DFT results

Formula  Space group  System  Functional  Remark  Result  observed
Fe2O3  Cm  -  r²SCAN+U  -  maximum atomic magnetic moment μ_max 3.91 μ_B; saturation magnetization 0.53 T; ferromagnetic stabilization energy relative to the lowest competing magnetic order -245 meV per magnetic atom  Fe2O3 (α, corundum, R-3c): ordered moment 5 μB (for Fe); Fe2O3 (γ, inverse spinel, Fd-3m): saturation magnetisation 0.519 T
B2Ir5PdU2  P4/mmm  -  r²SCAN+rVV10  -  V/N 15.3 A^3/atom  -
F6FeLiNi  Cm  -  DFT (PBE)  -  calculated density 3.79 g/cm^3; atomisation energy per atom 4.21 eV atom⁻¹  -
LiO2V  Fd-3m  -  r2SCAN meta-GGA  -  calculated density 4.29 g/cm^3; atomisation energy per atom 5.52 eV atom⁻¹  density 4.23 g/cm³ (high-pressure form, cubic, single crystal)
CCsO4Pb  P1  -  r2SCAN meta-GGA  -  signed distance to the hull of all other phases (positive above) 52 meV atom⁻¹  -
BrIOPb2  Cmme  -  r²SCAN+rVV10  -  ΔH_f -1.04 eV atom⁻¹  -
AgO3Ta  F-43m  -  r2SCAN meta-GGA  -  V/N 14.1 A^3/atom  AgO3Ta (R3c): volume 12.10 Å³/atom (diffraction)
Na2CuAuO4  P2/c  -  HSE06 hybrid DFT  -  calculated smallest direct band-gap energy E_g,dir 2.51 eV  -
Li4S4Sn  I-4  compare: structure  PBE against the same structure  -  ΔE_PBE relative to the trial's reported lower-energy structure 34 meV atom⁻¹  -
Li2S  Pnma  -  HSE06 hybrid DFT  -  calculated bandgap 4.93 eV  -
NbSi  Cmcm  -  r2SCAN meta-GGA  -  calculated density 6.55 g/cm^3; signed distance to the hull of all other phases (positive above) 41 meV atom⁻¹; atomisation energy per atom 6.16 eV atom⁻¹; Fermi-level density of states 0.51 per eV per atom  -
Ba2Co2O5  P21/c  -  r²SCAN+U  -  magnetic moment per atom 0.00 μB/atom  -
Ga2MgTe4  I-4  -  r²SCAN+rVV10  -  calculated density 5.01 g/cm^3; signed distance to the hull of all other phases (positive above) -5 meV atom⁻¹; atomisation energy per atom 3.13 eV atom⁻¹  -
O4Pb3  P42/mbc  -  an optimally tuned hybrid (PBE-based)  -  tuned percentage of short-range HF exchange 19.6 %; second central moment of the Wannier function used in the tuning procedure 4.24 Å²  -
Cl6LiMnRb2  I4/mmm  -  r²SCAN+U+rVV10  -  calculated density 3.06 g/cm^3; signed distance to the hull of all other phases (positive above) 7 meV atom⁻¹  -
Cs2KSb  F-43m  -  r²SCAN+rVV10  -  ΔH_f -0.57 eV atom⁻¹  -
TlAgF6  C2  -  r2SCAN meta-GGA  -  magnetic moment per atom 0.00 μB/atom  -
Cr3F6O6Sb4  I23  -  DFT (PBE)  -  V/N 15.2 A^3/atom  -
Be3Mn2Ni  P63/mmc  -  r2SCAN meta-GGA  -  calculated density 5.42 g/cm^3; signed distance to the hull of all other phases (positive above) -58 meV atom⁻¹; atomisation energy per atom 4.09 eV atom⁻¹; Fermi-level density of states 0.04 per eV per atom  -
InKSc2Te4  C2/m  -  HSEsol  -  calculated smallest direct band-gap energy E_g,dir 1.17 eV; calculated density 5.12 g/cm^3; signed distance to the hull of all other phases (positive above) 14 meV atom⁻¹  -
AsMn4Te3  P-6m2  double counting: following, kelvin: 600  PBEsol+DMFT at 600 K  -  proportion of states on the magnetic ions at the poorer edge of the DMFT band gap, defined as 0 if the gap is absent or set by a broad band 0.0 %  -
AgMnO3  R-3  -  the learned potential PET-OMATPES, at its own relaxed structure and not DFT's  -  mean atomic volume of the MLFF-optimized structure 11.13 A^3/atom; MLFF-predicted E_form after MLFF relaxation -1.223 eV atom⁻¹; MLIP energy above competing phases (MLIP-relaxed structures) 35 meV atom⁻¹  -
Ba2O6ScU  Fm-3m  -  r2SCAN meta-GGA  the magnetic order is undecided  maximum atomic magnetic moment μ_max 0.87 μ_B; saturation magnetization 0.08 T; ferromagnetic stabilization energy relative to the lowest competing magnetic order 0.0 meV per magnetic atom  -
AgAuCs2  R-3m  -  DFT (PBE)  -  calculated smallest direct band-gap energy E_g,dir 1.28 eV  -
EuIrGe  Pnma  -  r2SCAN meta-GGA  -  modulus of rigidity (G) 43 GPa; elastic modulus 114 GPa  -
Ba2InNO2  Cmc21  -  r²SCAN+rVV10  -  V/N 18.4 A^3/atom  -
Be2Ta3  P4/mbm  -  r2SCAN meta-GGA  -  magnetic moment per atom 0.00 μB/atom  -
F6LiMn2  P42nm  -  r²SCAN+U  -  ΔH_f -2.93 eV atom⁻¹  -
AgBiBr6Cs2  Cmcm  -  an optimally tuned hybrid (PBE-based)  -  tuned percentage of short-range HF exchange 47.5 %; second central moment of the Wannier function used in the tuning procedure 2.02 Å²  -
AsHgK  P63/mmc  -  r²SCAN+rVV10  -  calculated density 6.01 g/cm^3; signed distance to the hull of all other phases (positive above) -40 meV atom⁻¹; atomisation energy per atom 2.03 eV atom⁻¹; Fermi-level density of states 0.03 per eV per atom  -
CrLiMnO4  P2/m  -  r²SCAN+U  -  magnetic moment per atom 0.00 μB/atom  -
AgBiPo2  Pnma  -  r²SCAN+rVV10  -  calculated density 9.78 g/cm^3; signed distance to the hull of all other phases (positive above) 63 meV atom⁻¹; atomisation energy per atom 2.69 eV atom⁻¹  -